With r2SCAN meta-GGA, we obtain for Ru4Cu3Al3 in Cm, #8 (+1.6% biaxial strain in the (001) plane, other dimensions held) a calculated band gap of 0.0 eV.
Calculations on RuIr2Ge in Fm-3m, #225 with GW (G₀W₀@PBEsol) yield a calculated band gap of 0.0 eV.
Calculations on ordered CdS0.4Se0.4Te0.2 in P1, #1 (Cm order with 58% unlike pairs) with GGA-PBEsol yield a calculated band gap of 0.0 eV.
Calculations on beta-HgS in F-43m (-3.6% uniaxial strain along [111], other dimensions held) with GGA-PBEsol yield a calculated band gap of 0.0 eV. Experimentally, HgS (F-43m) has an optical gap of 0.54 eV (film, absorption edge from transmission and reflection).
Calculations on ordered HfSSe0.5Te0.5 in Pm, #6 with HSE06 hybrid DFT yield a calculated band gap of 0.5 eV.
With PBEsol+DMFT, we obtain for Mn4Fe2GeSi in P-4m2 a calculated band gap of 0.0 eV.
With HSE12s+SOC, we obtain for TaV7 in I4/mmm, #139 (+1.5% shear strain between [001] and [100]) a calculated band gap of 0.0 eV.
Calculations on LaPd in Cmcm, #63 with HISS yield a calculated band gap of 0.0 eV.